DFT results

Q: What does SevenNet-l3i5 (machine-learned potential) give for cubic strontium titanate [Pm-3m] (+1% [111] uniaxial strain) (remark: without LO-TO splitting)?
A: The ω_max(Γ) is 507 cm⁻¹.
In the lab, unstrained SrTiO3 (cubic perovskite, Pm-3m) shows a highest zone-centre phonon of 544 cm⁻¹ (single crystal, 300 K, infrared ellipsometry).

Q: What does PBEsol give for GaSc5N6 [P-6m2] (remark: without LO-TO splitting)?
A: The ω_max(Γ) is 683 cm⁻¹.